Computed values

With r2SCAN+rVV10, we obtain for rhombohedral CuMgScS₃ (space group R3m, No. 160) an atomic volume of 18 Å³ per atom.
Calculations on BaO2 (space group P63/mmc) with r2SCAN meta-GGA yield an atomic volume of 20 Å³ per atom. Experimentally, BaO2 (I4/mmm) has a volume of 16.52 Å³/atom (diffraction).
Calculations on ScZn3P3 (space group P63/mmc) with HSE06 hybrid DFT yield an atomic volume of 19 Å³ per atom.
Calculations on LaBe2H7 (space group P41212) with r2SCANh yield an atomic volume of 8 Å³ per atom.
With r2SCAN meta-GGA, we obtain for Heusler LiAg2In (space group Fm-3m) an atomic volume of 18 Å³ per atom. In the lab, LiAg2In (Fm-3m) shows a volume of 17.72 Å³/atom (diffraction).
Calculations on Pt4AlSi (space group P4/mmm) with r2SCAN meta-GGA yield an atomic volume of 16 Å³ per atom.
With r2SCAN meta-GGA, we obtain for CaMgO2 (space group R-3m) an atomic volume of 11 Å³ per atom.
With r2SCAN meta-GGA, we obtain for cubic Ta₂WOs (space group Fm3̄m, No. 225) an atomic volume of 16 Å³ per atom.
With r2SCAN meta-GGA, we obtain for orthorhombic Sc₁₂Ru₄InGa (space group Immm, No. 71) an atomic volume of 21 Å³ per atom.
With r2SCAN+D3, we obtain for trigonal CuNCl (space group P3m1, No. 156) an atomic volume of 19 Å³ per atom.
Calculations on orthorhombic Li₃AlSiO₅ (space group Pna2₁, No. 33) with r2SCAN meta-GGA yield an atomic volume of 10 Å³ per atom. Measurements on it find a volume of 9.91 Å³/atom (296 K, diffraction).
With r2SCAN meta-GGA, we obtain for tetragonal AgIrF₆ (space group P4₂/mcm, No. 132) an atomic volume of 14 Å³ per atom.
With r2SCAN meta-GGA, we obtain for trigonal HgPd₂Te₃ (space group P3̄m1, No. 164) an atomic volume of 25 Å³ per atom.
With r2SCAN+rVV10, we obtain for cubic Hg₃OCl (space group I2₁3, No. 199) an atomic volume of 22 Å³ per atom. In the lab, Hg3OCl (C2/c) shows a volume of 22.50 Å³/atom (diffraction).
With r2SCAN+rVV10, we obtain for tetragonal Tl₄BiO₂F₃ (space group P4/nmm, No. 129) an atomic volume of 21 Å³ per atom.
With r2SCAN+rVV10, we obtain for trigonal CoF₂ (space group P3̄m1, No. 164) an atomic volume of 12 Å³ per atom. Measurements on CoF2 (P42/mnm) find a volume of 11.69 Å³/atom (diffraction).
With optB86b-vdW, we obtain for tetragonal RuSiI (space group P4/nmm, No. 129) an atomic volume of 27 Å³ per atom.
With r2SCAN+D4, we obtain for triclinic AuAsF₈ (space group P1̄, No. 2) an atomic volume of 15 Å³ per atom.
Calculations on spinel MgSc2Se4 (space group Fd-3m) with DFT (PBE) yield an atomic volume of 25 Å³ per atom.
Calculations on triclinic Li₇Fe₉O₁₆ (space group P1, No. 1) with r2SCAN+U yield an atomic volume of 11 Å³ per atom.
Calculations on LaRu2Al2 (space group I4/mmm) with r2SCAN meta-GGA yield an atomic volume of 19 Å³ per atom.
Calculations on DyB3O6 (space group P21/c) with r2SCAN+rVV10 yield an atomic volume of 12 Å³ per atom.
Calculations on tetragonal ThMo₂Si₂C (space group P4/mmm, No. 123) with r2SCAN meta-GGA yield an atomic volume of 16 Å³ per atom.
With r2SCAN meta-GGA, we obtain for tetragonal CaBeGe (space group P4/nmm, No. 129) an atomic volume of 19 Å³ per atom.
With r2SCAN meta-GGA, we obtain for monoclinic Li₁₄Si₃O₁₃ (space group C2, No. 5) an atomic volume of 9 Å³ per atom.
Calculations on Zn2FeTaO6 (space group R3) with r2SCAN+U yield an atomic volume of 11 Å³ per atom.
With r2SCAN meta-GGA, we obtain for Cu2O(AsO4) (space group C2/m) an atomic volume of 12 Å³ per atom. In the lab, Cu2O(AsO4) (Pnnm) shows a volume of 13.06 Å³/atom (diffraction).
With r2SCAN+rVV10, we obtain for trigonal IrTeCl (space group P3̄m1, No. 164) an atomic volume of 24 Å³ per atom.
Calculations on cubic YMnRh₂ (space group Fm3̄m, No. 225) with r2SCAN meta-GGA yield an atomic volume of 17 Å³ per atom.
With DFT (PBE), we obtain for Ce2OsIr3Si4 (space group P-4m2) an atomic volume of 17 Å³ per atom.
Calculations on tetragonal EuCu₂F₈ (space group I422, No. 97) with r2SCAN+rVV10 yield an atomic volume of 13 Å³ per atom.
With r2SCAN meta-GGA, we obtain for trigonal Ca₂TiF₆ (space group P3̄m1, No. 164) an atomic volume of 13 Å³ per atom.